DFT results

According to GGA-PBEsol, bixbyite In₂O₃ (-2% (001) biaxial strain) has a volume of 12.9 Å³ per atom. Measurements on unstrained In2O3 (Ia-3) find a volume of 12.94 Å³/atom (diffraction).